First-principles data

We ran DFT (r2SCAN) on rhombohedral KRbSn₂O₃ (R-3m, #166) and found that its average electron effective mass is 0.31 mₑ.

When the (010) surface of ZrTiSi2 (Pmc21) (5.1 Å film) is calculated with DFT (LDA), the vacuum work function is 3.85 eV.

We ran PBE+rVV10L on a (11-20)-oriented rhombohedral PbSiGe₂ surface (R3m, #160) (8.3 Å film) and found that its vacuum work function is 4.58 eV.

We ran MACE-MPA-0+D3(BJ) (machine-learned potential) on trigonal Ba₂SrZrTi₂O₉ (P-3m1, #164) (remark: doubtful: the cell and its end members may not have kept one structure) and found that its enthalpy of mixing ΔH_mix from the P-3m1 end members Ba₃ZrTi₂O₉ and Sr₃ZrTi₂O₉ is 1.153 meV per atom.

We ran DFT-PBE on a neutral Al vacancy (site 3 of 3) in CrAl3O6 (R3) (40-atom cell, from the pure elements) (remark: doubtful) and found that its ΔEf is 7.25 eV.

We ran rSCAN on tetragonal ordered Mo₀.₅W₀.₅O₃ (P4mm, #99) (remark: doubtful: it includes the strain energy of another functional's geometry) and found that its heat of formation is -2.18 eV per atom.

We ran PBE+D3 on a gallium substitutional on silicon in sinoite (disilicon dinitride oxide) (1 in 12) (remark: doubtful: the moment doesn't fit the electron count, so bands are partly filled on this k-mesh) and found that its total spin moment ms of the cell is 0.823 μ_B and its largest local magnetic moment (spin contribution) is 0.180 μ_B.

We ran DFT-PBE on orthorhombic CsAuIBr₂ (Fmmm, #69) and found that its heat of formation is -0.95 eV per atom.

When In5GaAs5P (Pm) is calculated with MACE-MPA-0+D3(BJ) (machine-learned potential), the mean atomic volume is 27.2 Å³/atom.

When the (010) surface of MgSi (P-1) (11.5 Å film) is calculated with BLYP, the vacuum work function is 2.91 eV.

When a (1 1 0)-oriented tetragonal Mn₂CoNi surface (P4/mmm, #123) (8.1 Å film) is calculated with MEAM (force field), the surface energy per unit area is 1.08 J/m^2.

When a neutral phosphorus vacancy defect (site 8 of 8) in monoclinic ordered In₀.₃₇₅Ga₀.₅Al₀.₁₂₅P (Pm, #6) (32-atom cell, from the pure elements) is calculated with DFT (r2SCAN), the ΔEf is 3.17 eV.

When a tin substitutional on aluminum in orthorhombic Ga₂AlAsSb₂ (Imm2, #44) (1 in 5) is calculated with DFT-PBEsol, the computed largest Eg near the Fermi energy is 0.261 eV and the computed HOMO-LUMO gap is 0.000 eV.

We ran DFT (r2SCAN) on a zirconium substitutional on niobium in rhombohedral HfNbC₂ (R-3m, #166) (1 in 7) and found that its substitution energy E_sub is -0.65 eV.

We ran DFT-PBE on Pb2ZrTiO6 (Fm-3m) (remark: doubtful) and found that its average electron effective mass is 0.73 mₑ.

We ran DFT-PBEsol on orthorhombic IrPtGeSi (Pmn2₁, #31) and found that its mean atomic volume is 15.1 Å³/atom.

When FeB-type YNi (Pnma, #62) is calculated with DFT (r2SCAN) (remark: doubtful: it includes the strain energy of another functional's geometry), the heat of formation is -0.39 eV per atom.

We ran GFN1-xTB (tight binding) on a neutral Pd vacancy in Pd (Fm-3m) (27-atom cell, from the pure elements) and found that its ΔEf is 0.87 eV. In the lab, Pd (Fm-3m) shows a vacancy formation energy of 1.85 eV (by positron annihilation).

When a manganese substitutional on indium in rhombohedral InCu₃O₂ (R-3m, #166) (1 in 4) is calculated with DFT-PBE (remark: doubtful), the DOS within ~0.4 eV of EF is 0.192 states/eV per atom and the spin polarization near the Fermi level is -57.75 %.

We ran DFT (LDA) on cubic Tl₃VSe₄ (I-43m, #217) (remark: doubtful: it includes the strain energy of another functional's geometry) and found that its heat of formation is -0.44 eV per atom.

When Cu2TlTe2 (I4/mmm) is calculated with DFT-PBE, the lattice parameter a is 4.028 Å, the cell length c is 15.65 Å, the ρ_calc is 7.673 g/cm³, the average nearest-neighbor distance is 2.832 Å and the shortest interatomic contact is 2.639 Å. Experiment gives Cu2TlTe2 (I4/mmm) c = 15.21 Å (single crystal, single-crystal X-ray diffraction).

We ran DFT (LDA) on a neutral Zr interstitial in ZrTe2 (P-3m1) (under -0.75% of biaxial strain in the (0001) plane, 27-atom cell, Zr-rich) (remark: doubtful: it includes the strain energy of another functional's geometry) and found that its ΔEf is -0.99 eV.

When the (11-20) surface of SnSi2Ge3 (P3m1) (8.1 Å film, hydrogen-capped) is calculated with DFT-PBEsol, the surface energy γ relative to the bulk crystal and gas-phase H₂ is 0.231 J/m^2.

We ran DFT-PBEsol on a (0 1 0)-oriented orthorhombic ordered Hf₀.₅Ti₀.₅C surface (Pmmn, #59) (6.8 Å film) (remark: doubtful: it includes the strain energy of another functional's geometry) and found that its surface energy per unit area is 2.00 J/m^2.

We ran HSE06@PBE on a (11-20)-oriented trigonal YAgSe₂ surface (P3m1, #156) (8.3 Å film) and found that its computed Eg^dir is 2.780 eV.

We ran DFT-PBE on K substituting for Sr in SrTl (P4/mmm) (under +2.4% of biaxial strain in the (001) plane, 1 in 16) (remark: doubtful: it includes the strain energy of another functional's geometry) and found that its substitution energy E_sub is 0.91 eV.

When a sheet of 1T-HfS2 (P-3m1) (1 layer) is calculated with PBE+D3(BJ), the average electron effective mass is 0.41 mₑ.

We ran HSE06@PBE on a (11-20)-oriented trigonal SrSnMoO₆ surface (P312, #149) (5.3 Å film) and found that its IP is 8.34 eV.

We ran hybrid DFT (HSE06) on a (1 1 0)-oriented surface of InSb (indium antimonide) (13.9 Å film) and found that its EA is 3.79 eV. When it is measured, the electron affinity is 4.59 eV (single crystal, (110) face, photoelectric threshold minus gap).

We ran HSE06@PBE on monoclinic Mo₃S₅Se (Cm, #8) and found that its computed energy gap is 1.22 eV.

We ran PET-OMat-S (machine-learned potential) on a (11-20)-oriented hexagonal Sc₂V surface (P-6m2, #187) (4.7 Å film) and found that its surface energy per unit area is 1.09 J/m^2.

When a (0 1 0)-oriented monoclinic ordered Ga₀.₂₅Al₀.₇₅N surface (Cm, #8) (6.3 Å film) is calculated with HSE06@PBE, the computed energy gap is 3.83 eV. In experiments on Ga0.25Al0.75N (alloy, wurtzite, P63mc), the band gap is 5.25 eV (film, 300 K, deep-UV photoluminescence).